First-principles data

Formula & Symmetry & System & Functional & Remark & Result & measured \\
\hline
La$_{2}$O$_{12}$Re$_{4}$Sr & R3 & - & HSE06 & the magnetic order is undecided & magnetic moment per atom 0.0 μ_B/atom & - \\
Cr$_{3}$La & P2$_{1}$/m & - & r2SCAN & - & maximum local magnetic moment 3.12 μB; magnetization 0.00 T; unsigned degree of spin polarisation at E$_{F}$ 0.00 % & - \\
P$_{3}$Sc$_{2}$Y$_{2}$Zr & Imm2 & - & r2SCAN+rVV10 & - & ρ 4.59 g/cm³; cohesive energy E$_{c}$ 5.56 eV/atom; DOS at the Fermi level 0.511 per eV per atom & - \\
Fe$_{7}$O$_{18}$Ta$_{3}$ (10$\bar{1}$3) surface & P312 & - & r2SCAN & may be polar & γ$_{surf}$ 1.0 J/m^2 & - \\
InO$_{4}$Pa & C2/c & - & r2SCAN, harmonic & - & min. optical phonon freq. at Γ (DFT-r2SCAN, neg. if imag.) 103 cm^-1; r2SCAN frequency of the highest-lying Γ phonon before the LO-TO correction 656 cm^-1; r2SCAN frequency of the softest cell-doubling mode (imaginary shown as negative) 60 cm^-1; frequency of the most unstable phonon mode from r2SCAN (negative, or 0 if all modes are stable) 0 cm^-1; ω$_{max}$ (r2SCAN) 664 cm^-1; r²SCAN mean phonon frequency 317 cm^-1 & - \\
CoLi$_{2}$O$_{3}$ & Fddd & - & r2SCAN+U & - & formation energy -1.7 eV/atom & - \\
MgGeAs2 & Pna21 & - & r2SCAN+rVV10 & - & V/N 24 Å³ per atom & - \\
GaGe$_{2}$Mn$_{3}$Nb$_{3}$ & P$\bar{6}$2m & - & LDA & - & V/N 14 Å³ per atom & - \\
Cd$_{3}$Cu$_{2}$O$_{5}$ & P2$_{1}$/c & - & r2SCAN+U & - & maximum local magnetic moment 0.65 μB; magnetization 0.00 T; unsigned degree of spin polarisation at E$_{F}$ 0.00 %; energy change from FM to the most stable non-FM ordering -31 meV per magnetic atom & - \\
IrNiTaTe$_{2}$ & Pnma & - & r2SCAN+rVV10 & - & V/N 21 Å³ per atom & - \\
Si$_{3}$V$_{5}$ (111) surface & I4/mcm & - & r2SCAN & - & γ$_{surf}$ 2.6 J/m^2 & - \\
BaCoN & Pnma & - & r2SCAN & - & ρ 5.60 g/cm³; energy relative to competing phases 21 meV per atom; cohesive energy E$_{c}$ 4.38 eV/atom; DOS at the Fermi level 0.28 per eV per atom & - \\
CaIn$_{2}$O$_{6}$Ti & R3 & no spin & r2SCAN & - & ρ 5.68 g/cm³; cohesive energy E$_{c}$ 5.48 eV/atom & - \\
Al$_{3}$N$_{5}$NiSi & P222$_{1}$ & - & r2SCAN & - & V/N 10 Å³ per atom & - \\
CrB-type VB & Cmcm & - & r2SCAN & - & V/N 9 Å³ per atom & volume = 9.16 Å³/atom (295 K, diffraction) \\
Ba2SbI & R-3m & - & HSEsol & - & magnetic moment per atom 0.0 μ_B/atom & - \\
BIr$_{2}$Sc$_{6}$ & P4/mmm & - & r2SCAN & - & ρ 6.55 g/cm³; energy relative to competing phases 102 meV per atom; cohesive energy E$_{c}$ 5.63 eV/atom; DOS at the Fermi level 0.53 per eV per atom & - \\
Ba$_{2}$CrO$_{6}$Ru & P6$_{3}$mc & - & r2SCAN & - & V/N 13 Å³ per atom & - \\
Ag$_{2}$LiO$_{4}$V & Pmn2$_{1}$ & - & r2SCAN & - & computed direct band gap 1.95 eV & - \\
K2Na6Bi2O4Te3 & P-1 & - & HSE06 & - & computed energy gap 1.8 eV & - \\
BMn$_{5}$Si$_{2}$ & I4/mcm & - & r2SCAN & - & V/N 11 Å³ per atom & - \\
BeAl2O4 & Fd-3m & compare: structure & LDA & - & volume in the local-density approximation 7.93 Å³ per atom; E$_{f}$ (LDA) -3.287 eV/atom & BeAl2O4 (Pnma): volume = 8.16 Å³/atom (diffraction); BeAl2O4 (chrysoberyl, Pnma): formation enthalpy = -3.4066 eV/atom (298.15 K) \\
MoRu$_{3}$ (20$\bar{2}$1) surface & P6$_{3}$/mmc & - & r2SCAN & - & γ$_{surf}$ 3.0 J/m^2 & - \\
Tl6Mg5PdO16 & P2/m & - & r2SCANh & - & computed direct band gap 1.72 eV; ρ 7.98 g/cm³ & - \\
O$_{7}$PTmW & P2$_{1}$ & - & r2SCAN+rVV10 & - & formation energy -2.9 eV/atom & - \\
KCoO2 & I-42d & - & r2SCAN+U & - & maximal altermagnetic spin-splitting energy 0.24 eV; average AM spin splitting 0.014 eV; energy gain of the most stable altermagnetic configuration over the lowest non-altermagnetic one 68.4 meV per magnetic atom & - \\
Hf6AlP2 & C2/c & - & r2SCAN+rVV10 & - & ρ 11.73 g/cm³; energy relative to competing phases -30 meV per atom; cohesive energy E$_{c}$ 6.57 eV/atom; DOS at the Fermi level 0.24 per eV per atom & - \\
AgPt$_{3}$Ti$_{2}$ & Pmm2 & - & r2SCAN & - & magnetic moment per atom 0.0 μ_B/atom & - \\
AlNi$_{4}$PSe$_{4}$ & R$\bar{3}$m & - & r2SCAN+rVV10 & - & ρ 6.17 g/cm³; energy relative to competing phases 131 meV per atom; cohesive energy E$_{c}$ 4.22 eV/atom & - \\
CrF$_{6}$Ni & R$\bar{3}$ & - & r2SCAN+rVV10 & - & formation energy -2.6 eV/atom & - \\
In$_{3}$P$_{2}$ & Cmc2$_{1}$ & - & PET-MAD, harmonic, on a structure that the potential relaxed and DFT didn't & - & wavenumber of the lowest-lying q = 0 optical phonon computed with an ML potential (negative for an unstable mode) -4 cm^-1; highest Γ-point phonon frequency without LO-TO splitting (machine-learning potential) 338 cm^-1; MLIP-predicted frequency of the softest cell-doubling mode (negative for an unstable mode) -7 cm^-1; most negative phonon frequency (MLIP, 0 if no imaginary modes) -7 cm^-1; phonon ω$_{max}$ (MLIP) 338 cm^-1 & - \\
SiO2 & Pbca & - & r2SCAN & - & computed energy gap 6.9 eV & SiO2 (quartz, P3121): band gap = 9.0 eV (approximate) \\